According to LAK, Li4YSbO6 [C2] (remark: doubtful: it includes the strain energy of another functional's geometry) has a ΔE$_{f}$ of -2.5 eV/atom. At the DFT-LDA level, Au1 I4 In1 [R-3m] shows a density of states within about 0.4 eV of the Fermi energy of 0.797 states/eV per atom. At the PBE0@PBE level, NaSbF6 [Fm-3m] (+0.8% uniaxial strain along [110]) shows a theoretical band-gap energy of 8.2 eV. At the GGA-PBEsol level, Ga3Al2P5 [Cm] (-1% uniaxial strain along [100]) shows a theoretical band-gap energy of 1.4 eV. At the GLLB-SC level, arsenopyrite-type RuSbS (+0.75% uniaxial strain along [010]) shows an electron band mass of 1.55 mₑ. According to r²SCAN, Bi1 Sb1 Tl2 [P4/mmm] (-2% uniaxial strain along [001]) has a theoretical band-gap energy of 0.0 eV. According to rVV10, O6 Pb3 S1 [Cmcm] has an electron band mass of 0.75 mₑ. According to GGA-PBE, Ga1 N3 Sc1 Y1 [P3m1] has a static k value of 58. According to PBE+U, MgGd2Ni2 [P4/mbm] has a mean atomic volume of 21 Å3/atom. At the SevenNet-l3i5 (machine-learned potential) level, C5 Ta4 V1 [R-3m] shows a ΔE$_{f}$ of -0.6 eV/atom. According to GGA-PBEsol, Na3LiAl4O8 [C2] has a density ρ of 2.664 g/cm3, an avg. NN distance r$_{NN}$ of 1.869 Å, a unit-cell parameter a of 7.613 Å, a lattice constant b of 7.393 Å, a c lattice constant of 6.908 Å and an angle between the a and c axes of the conventional cell of 90.02 deg. According to HSE, tetradymite-type Sb$_{2}$SeTe$_{2}$ [R-3m] (+3% biaxial strain in the (0001) plane, other dimensions held) (remark: doubtful: the step to a band edge, which was taken from another method's bands, may not hold here) has a theoretical band-gap energy of 0.0 eV. Measurements on unstrained Sb2SeTe2 (R-3m) find a band gap of 0.34 eV (296 K, optical transmission).